Simulation summary

LiAgAl2Se4 (space group I-4) by DFT (r2SCAN) → compression modulus 49 GPa
V2Ru4GaSi (space group P42/mmc) by MACE-MPA-0 (machine-learned potential) → compression modulus 263 GPa
Tl2Cu2ZrS4 (space group C2/m, #12) by PET-MAD-S 1.6 (machine-learned potential) → compression modulus 43 GPa
Al2In4N4SbP (space group Cm, #8) by DFT-PBEsol → compression modulus 105 GPa
TiRu6Al5 (space group Cmmm, #65) by DFT-PBEsol → compression modulus 223 GPa
Rb2PdH2 (space group I4/mmm, #139) by DFT-PBEsol → compression modulus 16 GPa
NbNi4Ag (space group F-43m) by PET-OMat-S (machine-learned potential) → compression modulus 188 GPa
LaYCu2 (space group Fm-3m) by DFT-PBEsol → compression modulus 68 GPa
ZrTaNb2 (space group P4/mmm, #123) by optB88-vdW → compression modulus 147 GPa
NbNi2Al (space group P4/mmm, #123) by DFT-PBEsol → compression modulus 194 GPa
RuRhFe2P4 (space group Pm, #6) by MACE-MPA-0 (machine-learned potential) → compression modulus 189 GPa
Sr2CaYMg8Pt4 (space group Cm, #8) by PET-OMat-S (machine-learned potential) → compression modulus 47 GPa
Ti3Mo2 (space group R-3m, #166) by EAM (force field) → compression modulus 145 GPa
Ca2YAu2AgIn3 (space group Amm2, #38) by MACE-MPA-0 (machine-learned potential) → compression modulus 54 GPa
Cr3S4-type tricobalt tetraselenide by PET-OMat-S (machine-learned potential) → compression modulus 90 GPa
NbVW2 (space group F-43m) by hybrid DFT (HSE06) → compression modulus 259 GPa
CaTa2NbO8 (space group Cm, #8) by MACE-MPA-0 (machine-learned potential) → compression modulus 129 GPa
B3AlNAs3 (space group Amm2, #38) by DFT-PBEsol → compression modulus 138 GPa
LaZnNiGe2 (space group I-4m2) by DFT-PBEsol → compression modulus 106 GPa
Mg4PtPdGe2 (space group P-6m2, #187) by PET-MAD-S 1.6 (machine-learned potential) → compression modulus 76 GPa
KBiSSe (space group R3m, #160) by PET-OMAD-S+D3(BJ) (machine-learned potential) → compression modulus 42 GPa
Ba3EuTi4O10 (space group I4/mmm, #139) by MACE-MPA-0 (machine-learned potential) → compression modulus 116 GPa
Fe4CoPt2Ni (space group P4mm, #99) by DFT-PBEsol → compression modulus 223 GPa
Zr3AlN (space group Cmcm) by DFT-PBEsol → compression modulus 144 GPa
IrRh6Co7 (space group P3m1, #156) by PET-OMat-S (machine-learned potential) → compression modulus 193 GPa
Zr6Ti12O (space group R-3m, #166) by DFT-PBEsol → compression modulus 114 GPa
magnesium sulfide (MgS) (space group P42/mnm, #136) by hybrid DFT (HSE06) → compression modulus 55 GPa; vs experimental value: MgS (Fm-3m): bulk modulus = 78.9 GPa (powder, high-pressure equation of state)
TiSn2S4Te2 (space group Cm, #8) by r²SCAN+D3(BJ) → compression modulus 26 GPa
Tl2ZnSnSe4 (space group I-42m, #121) by DFT-PBEsol → compression modulus 31 GPa
RhTeBr (space group R3m, #160) by r²SCAN+rVV10 → compression modulus 34 GPa
Ni2SeTe2 (space group P-1, #2) by PET-OMat-S (machine-learned potential) → compression modulus 54 GPa
Hf2VCN2 (space group P3m1, #156) by MACE-MPA-0 (machine-learned potential) → compression modulus 260 GPa